TiRu₂Al (P4/mmm, no. 123) / r2SCAN+D3(BJ) / volume: 13.7 Å³ per atom
MgCdZn2O4 (P3m1), P3m1 order with 10% unlike pairs / SevenNet-0 (machine-learned potential) / volume: 13.4 Å³ per atom
Na₂MgHg (P6₃/mmc, no. 194) / r2SCAN+SOC / volume: 26.0 Å³ per atom
MgZn₄CdO₆ (P3m1, no. 156), +0.8% isotropic strain within the (0001) plane / PET-OMAD-S+D3(BJ) (machine-learned potential) / volume: 12.3 Å³ per atom
rock-salt scandium(III) nitride (Fm3̄m, no. 225), at 5 GPa / rSCAN / volume: 11.2 Å³ per atom [measured: ScN (Fm-3m) at ambient pressure: volume 10.94 Å³/atom (diffraction)]
RbFeTe₂ (C2/c, no. 15), +0.75% isotropic strain within the (100) plane / PBE / volume: 36.5 Å³ per atom
Ca₂In₃As₃ (P4mm, no. 99), uniaxial strain ∥ [110]: -1% / SevenNet-l3i5 (machine-learned potential) / volume: 25.9 Å³ per atom
BaTaO3 (Pm-3m), -1% biaxial strain in the (111) plane / rev-vdW-DF2 / volume: 13.6 Å³ per atom
PdCo₂Si₆ (P3̄m1, no. 164) / LDA / volume: 13.3 Å³ per atom
LaYTe₆ (Amm2, no. 38) / PBE+D3(BJ) / volume: 29.9 Å³ per atom
Sr3NiRuO6 (R-3c) / PBE+U / volume: 13.8 Å³ per atom
SbTe₄ (P4/mcc, no. 124) / PBE / volume: 33.7 Å³ per atom
GeSn₉ (R3m, no. 160) / MACE-MPA-0 (machine-learned potential) / volume: 34.5 Å³ per atom
GeSb2S2Te2 (Imm2) / PET-OMat-S (machine-learned potential) / volume: 31.9 Å³ per atom
Pb₄SeSTe₂ (P4/mmm, no. 123) / PET-OMAD-S (machine-learned potential) / volume: 30.6 Å³ per atom
LaLuAl₂O₆ (P4/mmm, no. 123) / PBE / volume: 10.5 Å³ per atom
LuCdGe (P63mc) / PBE (remark: doubtful) / volume: 21.5 Å³ per atom
Co₄GeSi₃ (R3, no. 146), uniaxial strain ∥ [112̄0]: -1% / r²SCAN / volume: 10.8 Å³ per atom
TaNb3N4 (R-3m), at 5 GPa / PBEsol / volume: 10.4 Å³ per atom
Sr2TiN2F2 (I4/mmm), at 10 GPa / LDA / volume: 13.1 Å³ per atom
monoclinic caustic soda (P2₁/m, no. 11), uniaxial strain ∥ [010]: -1.5% / PET-OMAD-S (machine-learned potential) / volume: 10.3 Å³ per atom [measured: unstrained NaOH (P21/m): volume 10.98 Å³/atom (diffraction)]
HfSSe (P3m1, no. 156) / LDA / volume: 21.9 Å³ per atom
Sc₄AlN₅ (R3̄m, no. 166) / PBE / volume: 10.9 Å³ per atom
Ga₃AlO₆ (R3̄, no. 148) / PBE / volume: 9.8 Å³ per atom
SnC7 (Pmm2) / PBE / volume: 7.9 Å³ per atom
Pd₆GeSi₂ (P6̄2m, no. 189), uniaxial strain ∥ [112̄0]: +1% / LAK / volume: 15.3 Å³ per atom
YHf2TaO8 (I-4) / MACE-MPA-0 (machine-learned potential) / volume: 11.9 Å³ per atom
In₂AlP₂As (P3m1, no. 156) / PBE / volume: 25.3 Å³ per atom
BaFe₂P₂ (I4/mmm, no. 139) / PBE / volume: 18.2 Å³ per atom [measured: volume 18.35 Å³/atom (diffraction)]
AgIn₅Te₈ (C2, no. 5) / PBEsol / volume: 34.2 Å³ per atom
Ba2CaWSe6 (I4/m) / PET-MAD-S 1.6 (machine-learned potential) / volume: 28.5 Å³ per atom
YSc₂GaN₄ (Cm, no. 8) / PBEsol / volume: 11.7 Å³ per atom